First-principles data

1. ε-InSe (P-6m2), +1.12% shear strain between [1-100] and [0001]: HSE06+D3 calculated energy gap 1.23 eV; vs observed: unstrained InSe (P-6m2): band gap = 1.31 eV (4 K, near-band-edge photoluminescence peak)
2. Be2ZnCdS4 (Pc): HSEsol calculated energy gap 4.08 eV
3. HfVF6 (Fm-3m), on the lattice of HfNbF6: LAK calculated energy gap 2.33 eV
4. rhombohedral Y2In2GaN5 (R-3m): r2SCANh calculated energy gap 2.35 eV